First-principles data

Q: What does DFT-LDA give for orthorhombic Ir1 O4 Ta1 (Pmn21)?
A: The electronic density of states near the Fermi level (within about 0.4 eV) is 0.341 states/eV per atom.

Q: What does rVV10 give for triclinic C3H6N10O3 (P1) (pressurized to 6 GPa)?
A: The average volume per atom is 8 A^3/atom.
In the lab, C3H6N10O3 (P1) at ambient pressure shows a volume of 9.53 Å³/atom (296 K, diffraction).

Task: estimate the MACE-MPA-0 (machine-learned potential) result for B19 TiAu (pressurized to 5 GPa).
Answer: average volume per atom 16 A^3/atom
Measurements on TiAu (Pm-3m) at ambient pressure find a volume of 17.23 Å³/atom (diffraction).

Q: What does r²SCAN give for GaBiS4 (Cmmm)?
A: The mass density is 4.887 g/cm3, the nearest-neighbor distance averaged over all atoms is 2.478 Å, the lattice constant a is 8.362 Å, the cell length b is 8.486 Å, the lattice parameter c is 3.897 Å and the mean distance between the sulfur site and the 3 closest atoms is 2.557 Å.